DFT results

Within PET-OMAD-S (machine-learned potential), NbP (P63/mmc) (started as wurtzite) is found to have a total energy with respect to the I41md structure of 502.4 meV per atom.
spinel FeIn₂S₄ (opposite spins on successive (001) layers) was studied in DFT-LDA, where its computed bandgap equals 0.0 eV. Experimentally, FeIn2S4 (alloy, Fd-3m) has a band gap of 1.38 eV (300 K, optical transmission).
Within GGA-PBE, trigonal CNNbTa (P3m1) ((0001) in-plane biaxial strain of -1.2%) is found to have a volume per atom of 13 Å3/atom.
cubic CdGeNa₂ (F-43m) was studied in GGA-PBE, where its ρ_calc equals 4.320 g cm⁻³, its mean NN distance equals 3.067 angstrom, its lattice parameter along the a axis equals 7.082 angstrom and its mean bond length between the Ge site and its 8 nearest neighbours equals 3.067 angstrom.
Within rev-vdW-DF2, tetragonal CuO₂Sn (P4mm) is found to have a bulk modulus B0 of 41 GPa.
Within GGA-PBEsol, monoclinic C₅SiSn₆ (Cm) (pressure: 6 GPa) is found to have a volume per atom of 16 Å3/atom.
Within MACE-MPA-0 (machine-learned potential), trigonal Pt₂Ru₃ (P-3m1) is found to have a volume per atom of 17 Å3/atom.
Within LAK, tetragonal ordered FeSe₀.₂₅Te₀.₇₅ (P4mm) is found to have a total magnetic moment per atom of 1.3 Bohr magnetons per atom.
Within r2SCAN meta-GGA, tetragonal BaMnSb₂ (I-4m2) (pressure: 8 GPa) is found to have a highest spin moment of any atom of 3.995 μB. Experiment gives BaMnSb2 (I4/mmm) an ordered moment of 3.95 μB (for Mn, at 4 K, by neutron diffraction, on a single crystal).
rhombohedral Ag₄AsF (R-3m) (pressure: 2.5 GPa) was studied in GGA-PBEsol, where its volume change equals -2.415 %.
Within MACE-MPA-0 (machine-learned potential), tetragonal ordered TiGa₀.₅Al₀.₅ (P4/mmm) (+1.5% uniaxial deformation along [110]) is found to have an elastic strain energy of 1.288 meV per atom and a longitudinal stress in uniaxial tension (+) or compression (−) of 1.743 GPa.
Within SCAN, monoclinic ordered Ge₀.₂₅Si₀.₇₅O₂ (C2) is found to have a computed bandgap of 5.4 eV.
Within GGA-PBEsol, tetragonal ordered Sc₀.₅Ga₀.₅N (P-4m2) is found to have a directionally averaged hole effective mass (harmonic mean) of 1.253 m_0.
orthorhombic CoH₃Zr (Cmcm) (FM spin arrangement) was studied in vdW-DF-C09, where its DOS near EF (about ±0.2 eV) equals 0.507 states/eV per atom and its highest spin moment of any atom equals 0.005 μB.
Within r2SCAN meta-GGA, monoclinic ordered Ba₀.₅Ca₀.₅Mg₂P₂ (P2/m) is found to have a minimum first-shell distance around Ba of 3.182 angstrom and a longest Ba bond length in the first coordination shell of 3.211 angstrom.
Within GGA-PBEsol, tetragonal AsCuSiZr (P4/nmm) is found to have a DOS near EF (about ±0.2 eV) of 0.179 states/eV per atom.